{"compound": "Mg2Hg3ZnS6", "space_group": "#156", "method": "HSE06", "calculated band gap [eV]": 1.48}
{"compound": "KLuO2", "space_group": "#194", "system": "at 5 GPa", "method": "PBEsol0", "calculated band gap [eV]": 6.31}
{"compound": "Sc2S2Se", "space_group": "Immm", "system": "+3% shear strain between [001] and [100]", "method": "DD-RSH-CAM", "calculated band gap [eV]": 2.39}
{"compound": "Cu6Hf2TaAs6", "space_group": "P-31m", "system": "-1.5% biaxial strain in the (11-20) plane", "method": "PBEsol", "calculated band gap [eV]": 0.00}
{"compound": "PbHg2ZnSe4", "space_group": "#6", "method": "HSE06", "remark": "doubtful", "calculated band gap [eV]": 0.24}
{"compound": "La2InO2", "space_group": "I4/mmm", "system": "-0.8% biaxial strain in the (001) plane", "method": "HSE06", "calculated band gap [eV]": 0.00}
{"compound": "discandium carbide (Sc2C)", "space_group": "#164", "system": "-1.5% biaxial strain in the (0001) plane", "method": "WC", "calculated band gap [eV]": 0.00}
{"compound": "Cs2TlBiCl6", "space_group": "Fm-3m", "method": "revM06", "calculated band gap [eV]": 4.24}
{"compound": "Fe2GaC", "space_group": "P-6m2", "system": "-2% biaxial strain in the (10-10) plane", "method": "HSE06", "calculated band gap [eV]": 0.00}
{"compound": "trinickel aluminide (Ni3Al)", "space_group": "#139", "method": "WC", "calculated band gap [eV]": 0.00, "measured": "Ni3Al (Cu3Au type, Pm-3m): band gap 0 eV (a metal, no gap)"}
{"compound": "Co2NiAl", "space_group": "#225", "method": "SCAN", "calculated band gap [eV]": 0.00}
{"compound": "LiO2I", "space_group": "Cmcm", "method": "HSE06+D3(BJ)", "calculated band gap [eV]": 2.23}
{"compound": "Sn3Sb2Se3Te3", "space_group": "#12", "method": "HSE06", "calculated band gap [eV]": 0.00}
{"compound": "C40 titanium disilicide", "system": "-1% biaxial strain in the (10-10) plane", "method": "HISS", "calculated band gap [eV]": 0.00, "measured": "unstrained TiSi2 (Fddd): band gap 0 eV (a metal, no gap)"}
{"compound": "MgAl2Se4", "space_group": "#82", "method": "HSE06", "calculated band gap [eV]": 3.73}
{"compound": "BaSrCuAsO", "space_group": "#8", "method": "sX-LDA", "remark": "doubtful: a label or description may not fit the structure that was computed", "calculated band gap [eV]": 1.00}
{"compound": "Mg2MnTeO6", "space_group": "#1", "system": "spins 120° spiral", "method": "HSE06", "calculated band gap [eV]": 2.43}
{"compound": "Hf3TiTe8", "space_group": "#12", "method": "r2SCAN+rVV10", "calculated band gap [eV]": 0.00}
{"compound": "BaCdSn2O6", "space_group": "R32", "method": "LC-ωPBE", "calculated band gap [eV]": 7.96}
{"compound": "Lu2NBi", "space_group": "#129", "system": "at 4 GPa", "method": "PBEsol+D3(BJ)", "calculated band gap [eV]": 0.00}
{"compound": "bismuth dioxide (BiO2)", "space_group": "#15", "method": "HSE06", "calculated band gap [eV]": 2.51, "measured": "optical gap 2.0 eV (monoclinic, powder, UV-Vis diffuse reflectance)"}
{"compound": "C4H4O2", "space_group": "#4", "method": "rVV10", "calculated band gap [eV]": 3.40}
{"compound": "V5MnSi2", "space_group": "#115", "system": "-0.75% uniaxial strain along [001]", "method": "AM05", "calculated band gap [eV]": 0.00}
{"compound": "Ti7Cr6", "space_group": "#166", "method": "AM05", "calculated band gap [eV]": 0.00}